{"formula": "Mo₂Ru₃Ni", "sg": "P6̄m2, #187", "xc": "DFT (LDA)", "volume [Å³/atom]": 13.4}
{"formula": "Mg₃AsClI₂", "sg": "Pm, #6", "xc": "DFT-PBEsol", "volume [Å³/atom]": 32.3}
{"formula": "F", "sg": "Cmce, #64", "xc": "MACE-MPA-0+D3(BJ) (machine-learned potential)", "remark": "doubtful: it relaxed to a cell whose proportions differ from the given one's by over 8%", "volume [Å³/atom]": 18.6}
{"formula": "NbW", "sg": "Cmme, #67", "xc": "DFT-PBEsol", "volume [Å³/atom]": 16.5}
{"formula": "ordered ScIn₀.₅Ga₀.₅O₃", "sg": "P3̄m1, #164", "case": "[0001] axis strained uniaxially by -1%", "xc": "hybrid DFT (HSE06)", "volume [Å³/atom]": 12.1}
{"formula": "In₂Al₃AsBi₄", "sg": "R3m, #160", "xc": "vdW-DF2", "volume [Å³/atom]": 36.8}
{"formula": "ZrTiPd", "sg": "I4mm, #107", "xc": "PET-OMat-S (machine-learned potential)", "volume [Å³/atom]": 18.2}
{"formula": "V3Zn6Al2Ga", "sg": "C2/m", "case": "-2.25% biaxial strain in the (001) plane", "xc": "hybrid DFT (HSE06)", "volume [Å³/atom]": 13.5}
{"formula": "zincblende MgSe", "sg": "F4̄3m, #216", "xc": "SOGGA11", "volume [Å³/atom]": 28.1}
{"formula": "ordered Mg₀.₂Hg₀.₈Se₀.₂Te₀.₈", "sg": "Imm2, #44", "case": "under an applied pressure of 4 GPa", "xc": "GAM", "volume [Å³/atom]": 33.3}
{"formula": "ordered LuIn₀.₅Ga₀.₅N₂", "sg": "Amm2, #38", "xc": "DFT-PBEsol", "volume [Å³/atom]": 14.9}
{"formula": "TaSnSe₂", "sg": "P6̄m2, #187", "case": "[11̄00] axis strained uniaxially by -0.75%", "xc": "rev-vdW-DF2", "volume [Å³/atom]": 24.0}
{"formula": "Ga₇N₂P₄As", "sg": "R3m, #160", "xc": "GFN1-xTB (tight binding)", "volume [Å³/atom]": 20.1}
{"formula": "Rh5Zn", "sg": "P4/mmm", "case": "+1.6% biaxial strain in the (001) plane", "xc": "DFT (r2SCAN)", "volume [Å³/atom]": 13.8}
{"formula": "K₃F₂Br", "sg": "Immm, #71", "case": "[100] axis strained uniaxially by +1.5%", "xc": "SG4", "volume [Å³/atom]": 25.8}
{"formula": "ScAgSe₂", "sg": "C2/m, #12", "xc": "vdW-DF", "volume [Å³/atom]": 25.9}
{"formula": "ZnHfN₂", "sg": "P3m1, #156", "xc": "DFT-PBEsol", "volume [Å³/atom]": 11.9}
{"formula": "Ba2ScTaO6", "sg": "P4/mmm", "xc": "DFT (LDA)", "volume [Å³/atom]": 13.5}
{"formula": "Mg4ZnCd3Al4", "sg": "P-43m", "xc": "r2SCAN+SOC", "volume [Å³/atom]": 21.5}
{"formula": "NaLi₃ZrSe₄", "sg": "P4̄3m, #215", "xc": "PET-OMat-S+D3(BJ) (machine-learned potential)", "volume [Å³/atom]": 26.2}
{"formula": "ordered PbS₀.₂₅Se₀.₂₅Te₀.₅", "sg": "R3m, #160", "xc": "DFT (r2SCAN)", "volume [Å³/atom]": 31.3}
{"formula": "IrTeBr", "sg": "P3m1, #156", "xc": "rev-vdW-DF2", "volume [Å³/atom]": 25.4}
{"formula": "MgPb2Zn2Se5", "sg": "I-4m2", "xc": "DFT (r2SCAN)", "volume [Å³/atom]": 29.2}
{"formula": "ordered Ag₂Si₀.₅Ge₀.₅Te₃", "sg": "Cm, #8", "xc": "r2SCAN+rVV10", "volume [Å³/atom]": 30.4}
{"formula": "Nb2MoRu", "sg": "P4/mmm", "xc": "DFT-PBEsol", "volume [Å³/atom]": 15.8}
{"formula": "ordered ZrCu₂Si₁.₅Ge₀.₅", "sg": "Amm2, #38", "xc": "DFT (r2SCAN)", "volume [Å³/atom]": 14.5}
{"formula": "GaAlB3N5", "sg": "R3m", "case": "at 20 GPa", "xc": "PET-MAD-S 1.6 (machine-learned potential)", "volume [Å³/atom]": 7.4}
{"formula": "Ca₃WO₆", "sg": "P2₁/c, #14", "xc": "hybrid DFT (HSE06)", "volume [Å³/atom]": 12.9, "observed": "volume 12.91 Å³/atom (diffraction)"}
{"formula": "MgInAlO4", "sg": "R3m", "case": "+1% uniaxial strain along [0001]", "xc": "DFT (r2SCAN)", "volume [Å³/atom]": 11.2}
{"formula": "AgHg₂GaSe₄", "sg": "I4̄2m, #121", "xc": "DFT (r2SCAN)", "volume [Å³/atom]": 27.2}
{"formula": "Li₂ThGeSe₃S", "sg": "Pm, #6", "xc": "DFT-PBEsol", "volume [Å³/atom]": 22.1}
{"formula": "IrPS", "sg": "P2₁3, #198", "case": "[001] axis strained uniaxially by +2.4%", "xc": "hybrid DFT (HSE06)", "volume [Å³/atom]": 15.2}